DFT results

[MS1] ZnAl2Se4 in I-42m: relative energy E_rel (reference: P-42m structure) = -1.34 meV/atom
[r2SCAN50] Zn5S2Se3 in Imm2, -2.4% [010] uniaxial strain: calculated band gap = 5.29 eV [lab value: ZnS0.4Se0.6 (alloy, F-43m): band gap = 2.83 eV (film, optical transmittance)]
[r2SCAN+D4] Ga3AlPSb3 in Cm, (010) biaxial strain, ε = +1%: V/N = 26.7 Å^3/atom
[PET-MAD-S 1.6 (machine-learned potential)] Zr2N2Te in P63/mmc, -1% biaxial strain in the (0001) plane: lowest zone-centre optic mode frequency (negative when imaginary) = 63.14 1/cm
[HSE06 hybrid DFT] TiNb2Sn in Ama2 (remark: doubtful: it includes the strain energy of another functional's geometry): ΔEf = -0.27 eV per atom
[DFT-LDA] HfZr3N in Pm-3m: Poisson's ratio from the Hill-averaged bulk and shear moduli = 0.272, vL (polycrystal) = 5.528 km s⁻¹, polycrystalline transverse sound velocity = 3.096 km s⁻¹, Debye temperature (elastic) = 393.8 K
[r2SCAN meta-GGA] ZnAl2SnSb4 in I-42m: ΔEf = -0.19 eV per atom
[GFN1-xTB (tight binding)] 3R-MoSSe, P = 4 GPa (remark: doubtful: it relaxed to a cell whose proportions differ from the given one's by over 8%): V/N = 17.6 Å^3/atom
[HSE06 hybrid DFT] Ga2SeS in P2/m: calculated band gap = 2.18 eV
[HISS] orthorhombic LaGaO3 in Pnma, -1.5% biaxial strain in the (001) plane: calculated band gap = 6.19 eV [lab value: unstrained LaGaO3 (orthorhombic perovskite, Pnma): band gap = 4.4 eV]
[PBEsol+DMFT] Sc3Pd2Cu in P4/mmm: largest paramagnetic-state d-shell local moment at long times = 0.023 Bohr magnetons, maximum instantaneous local moment of a d shell = 0.738 Bohr magnetons, m*/m_band = 1.004
[WC] Pb2Zn2S3Se in P3m1: directional harmonic mean hole mass ⟨1/mh*⟩⁻¹ = 0.596 mₑ